First-principles data

Within HSE06, Ga2VO4(AsO4) (Amm2) is found to have a calculated E_g^dir of 4.68 eV. As₂Ca₂O₇ (P2₁, #4) was studied in r2SCAN, where its calculated E_g^dir equals 4.48 eV. When O4SSn (Pnma) is measured, the density is 4.2 g/cm³. Within HSE06, O₄SSn (Pnma, #62) is found to have a calculated E_g^dir of 5.60 eV, a calculated E_gap with SO coupling of 5.56 eV, a volumetric mass density of 3.63 g/cm3 and an energy relative to the most stable decomposition products of 10 meV/atom. Within HSE06, Ag11Cd6HfSn5MoTe12Se12 (P1) is found to have a calculated E_g^dir of 0.56 eV. Experiment gives InLiS2 (Pna21) a band gap of 3.57 eV (298 K) and a density of 3.52 g/cm³ (single crystal, as-grown, yellowish). orthorhombic InLiS₂ was studied in PBE0, where its calculated E_g^dir equals 4.03 eV, its volumetric mass density equals 3.38 g/cm3 and its energy relative to the most stable decomposition products equals -80 meV/atom. GeSSe (P2₁/c, #14) was studied in r2SCAN+rVV10, where its calculated E_g^dir equals 2.08 eV. Within HSE06, YAlO3 (Pnma) is found to have a calculated E_g^dir of 7.36 eV and a calculated E_gap with SO coupling of 7.34 eV. Within HSE06, BaO₆SrZr₂ (Pmc2₁, #26) is found to have a calculated E_g^dir of 5.04 eV and a calculated E_gap with SO coupling of 4.99 eV. Cu₂Se₂SiTe (Cc, #9) was studied in HSE06, where its calculated E_g^dir equals 1.61 eV and its calculated E_gap with SO coupling equals 1.53 eV. Within HSE06, HfRaTe₃ (Pnma, #62) is found to have a calculated E_g^dir of 0.53 eV. Within HSE06, Cu₂FNb₇O₂₀Tc (Cm, #8) is found to have a calculated E_g^dir of 1.89 eV. Within HSE06, Bi₂Ca₄O (I4/mmm, #139) is found to have a calculated E_g^dir of 1.76 eV. Cu₂MgO₄Zr (P2/m, #10) was studied in HSE06, where its calculated E_g^dir equals 3.15 eV. half-Heusler AuScSn (F4̄3m, #216) was studied in HSE06, where its calculated E_g^dir equals 1.68 eV and its calculated E_gap with SO coupling equals 0.16 eV. Within HSE06, KLaS₂ (R3̄m, #166) is found to have a calculated E_g^dir of 3.79 eV. Within HSE06, GaAlSeS (R3m) is found to have a calculated E_g^dir of 2.97 eV and a calculated E_gap with SO coupling of 2.21 eV. Within HSE06, β-YF3-type F₃Sm (remark: 4f levels left out) is found to have a calculated E_g^dir of 10.17 eV. Within HSE06, Li₄S₅Zn₃ (P4̄m2, #115) is found to have a calculated E_g^dir of 3.59 eV. AgMoO₈TeV (P2₁/c, #14) was studied in HSE06, where its calculated E_g^dir equals 3.94 eV. Measurements on BiSb3Te6 (alloy, R-3m) find a band gap of 0.17 eV (FTIR absorption edge). BiSb₃Te₆ (R3̄m, #166) was studied in HSE06, where its calculated E_g^dir equals 0.57 eV and its calculated E_gap with SO coupling equals 0.06 eV. Within HSE06, CuLa₂LiO₂Se₂ (P4̄m2, #115) is found to have a calculated E_g^dir of 3.06 eV and a calculated E_gap with SO coupling of 2.97 eV. CoInGaO4 (P2/m) was studied in HSE06, where its calculated E_g^dir equals 2.12 eV, its volumetric mass density equals 6.25 g/cm3 and its energy relative to the most stable decomposition products equals 0 meV/atom. Within HSE06, Tl2BaTe2 (R-3m) is found to have a calculated E_g^dir of 2.15 eV and a calculated E_gap with SO coupling of 1.56 eV. Within HSE06, Ga₂O₅S₂SrY₂ (I4/mmm, #139) is found to have a calculated E_g^dir of 3.46 eV. C₆LaN₉ (Cmcm, #63) was studied in HSE06, where its calculated E_g^dir equals 5.04 eV. Within HSE06+D3, InAl3Sb4 (P-43m) is found to have a calculated E_g^dir of 1.48 eV, a calculated E_gap with SO coupling of 1.25 eV, a volumetric mass density of 4.83 g/cm3 and an energy relative to the most stable decomposition products of 6 meV/atom. Within HSE06, InMg₂N₄Sb (Pmn2₁, #31) is found to have a calculated E_g^dir of 2.24 eV. Within HSE06, CaO₈Tc₂ (P3̄m1, #164) is found to have a calculated E_g^dir of 4.85 eV and a calculated E_gap with SO coupling of 4.78 eV. Within HSE06, Al₂GaS₂Se₂ (P3̄m1, #164) is found to have a calculated E_g^dir of 2.79 eV. Measurements on RbCu2VS4 (Ama2) find a band gap of 1.45 eV (optical measurement). RbCu2VS4 (Ama2) was studied in HSE06, where its calculated E_g^dir equals 2.23 eV and its calculated E_gap with SO coupling equals 2.14 eV. Cl₆Rb₄Sr (R3̄c, #167) was studied in HSE06, where its calculated E_g^dir equals 6.40 eV. HfLuO₆Ta (P2₁2₁2₁, #19) was studied in HSE06, where its calculated E_g^dir equals 5.91 eV, its volumetric mass density equals 9.50 g/cm3 and its energy relative to the most stable decomposition products equals 30 meV/atom.